With r²SCAN, we obtain for CuSn₂GaO₄ (C2/m) (ε_[001] = +1%, uniaxial) a V/N of 14 Å3/atom.
Calculations on CZTSe (I4̄2m) (+1% biaxial strain parallel to (110)) with HISS yield a V/N of 23 Å3/atom. Experiment gives unstrained Cu2ZnSnSe4 (I-42m) a volume of 22.93 Å³/atom (diffraction).